First-principles data

* InAlSTe in Pm, +0.5% biaxial strain in the (001) plane: DFT-PBEsol maximum first-shell Al–neighbour separation r_max 2.716 Å, (001) out-of-plane strain -0.226 %
* VCrB2 in Amm2, at 10 GPa: PET-OMat-S (machine-learned potential) lowest optical phonon frequency at Γ (imaginary shown as negative) 295.8 cm-1
* Cs₂CdTe₂ in Ibam: DFT-PBEsol effective mass of electrons 0.23 m_e
* Ta₂CO in P3m1, in the Ta₂CN lattice: HSE03 calculated E_gap 0.0 eV
* HgCd₄Se₄Te in Imm2, in the HgZn₄Se₄Te lattice: DFT-HSE06 lowest optical phonon frequency at Γ (imaginary shown as negative) -32.55 cm-1
* KSr2AsO in P4/mmm: DFT-HSE06 calculated minimum vertical band gap 1.305 eV
* KNaAsH in P3m1: DSH calculated E_gap 2.0 eV
* CrMn2Ni in P4/mmm, +0.75% uniaxial strain along [100]: DFT-PBEsol (remark: doubtful) lowest optical phonon frequency at Γ (imaginary shown as negative) 187.3 cm-1
* ScHf3Zr2 in P-62m: SevenNet-l3i5 (machine-learned potential) lowest optical phonon frequency at Γ (imaginary shown as negative) 62.66 cm-1
* half-Heusler TiRhSb: DFT-r2SCAN (remark: without LO-TO splitting) highest Γ-point phonon frequency 231 cm-1
* TaCr₂Mn in F4̄3m, biaxially strained by +2.4% in the (111) plane, cell otherwise fixed: rSCAN density of states within about 0.2 eV of the Fermi energy 0.523 states/eV per atom, mean magnitude of the group velocity on the Fermi surface 2.450 10⁵ m/s
* Ca₂N₂S in C2/c: SevenNet-l3i5 (machine-learned potential) Hill shear modulus 25.82 GPa, Young's modulus E in the Hill approximation 67.98 GPa, Poisson's ratio νH in the Hill approximation 0.317, vL (polycrystal) 6.024 km s⁻¹, transverse elastic wave velocity in the polycrystal 3.121 km s⁻¹, Debye temperature ΘD from the average sound velocity 400.1 K
* AlBN2 in Pmc21, -2.4% biaxial strain in the (100) plane: RS-DDH calculated E_gap 6.4 eV
* Ni₃CuAl₂ in P4/mmm: DFT-PBEsol E_f -0.5 eV/atom
* Pb₇S₂Se₂Te₃ in R3̄m: PET-OMat-S (machine-learned potential) bulk modulus 44 GPa
* Pd2Cd5Ag in Cmmm: AM05 calculated E_gap 0.0 eV
* orthorhombic lanthanum yttrium oxide, pressure: 9 GPa: DFT-PBEsol (remark: without LO-TO splitting) highest Γ-point phonon frequency 648 cm-1
* Ga2Al2As3P in Cmm2: DFT-PBEsol E_f -0.4 eV/atom
* LaRu₂As₂ in I4/mmm: DFT-r2SCAN density of states within about 0.2 eV of the Fermi energy 0.487 states/eV per atom, intraband plasma frequency ωp (isotropic average) 4.163 eV, unscreened plasma energy in the basal plane 3.422 eV, ωp ∥ c 5.345 eV, ⟨ρλ⟩ (orientational average) 15.20 10⁻¹⁶ Ω m², basal-plane resistivity scaling figure of merit (ρ0λ) 22.51 10⁻¹⁶ Ω m²
* cubic cadmium sulfide in F4̄3m, +3% shear deformation between [110] and [001]: SCAN+rVV10 calculated minimum vertical band gap 1.394 eV [lab value: unstrained CdS (cubic, F-43m): band gap = 2.41 eV]
* BaSbO₃ in P1̄: DFT-r2SCAN V/N 15 Å³/atom
* Fe₃GaSi₂ in P6/mmm, (0001) biaxial strain, ε = +0.8%: DFT (LDA) magnetic moment 0.0 μ_B/atom
* CsNdO₂ in R3̄m, pressure: 2 GPa: SevenNet-0+D3(BJ) (machine-learned potential) (remark: without LO-TO splitting) highest Γ-point phonon frequency 425 cm-1
* SrGa₂Te₄ in Cccm: DFT-HSE06 calculated minimum vertical band gap 1.306 eV [lab value: SrGa2Te4 (I4/mcm): band gap = 0.93 eV (powder, 295 K, diffuse reflectance)]
* InGaN₂ in P4̄m2, (100) biaxial strain, ε = -2%: SCAN0 calculated E_gap 2.3 eV [lab value: In0.5Ga0.5N (alloy, wurtzite, P63mc): band gap = 1.75 eV (film, 295 K, optical absorption)]
* Rb₃K₃TeS₂Se₃ in R3: DFT-HSE06 lowest optical phonon frequency at Γ (imaginary shown as negative) 41.77 cm-1
* Au₃CuAg₂ in C2/m, uniaxial strain ∥ [010]: +3%: rev-vdW-DF2 density of states within about 0.2 eV of the Fermi energy 0.275 states/eV per atom
* Cd₂YPO₆ in R3̄: MACE-MPA-0 (machine-learned potential) Hill shear modulus 62.44 GPa, Young's modulus E in the Hill approximation 165.2 GPa, Poisson's ratio νH in the Hill approximation 0.323, vL (polycrystal) 6.173 km s⁻¹, transverse elastic wave velocity in the polycrystal 3.155 km s⁻¹, Debye temperature ΘD from the average sound velocity 464.0 K
* copper germanide in P6₃/mmc: DFT-r2SCAN intrinsic resistivity at 300 K 8 μΩ cm
* BaIn2AgZn in I4mm: DFT-HSE06 E_f -0.3 eV/atom
* Ta₄AlGe in I422: rev-vdW-DF2 density of states within about 0.2 eV of the Fermi energy 0.617 states/eV per atom
* AgCu₂Al in Ama2: PET-MAD-S 1.6 (machine-learned potential) V/N 14 Å³/atom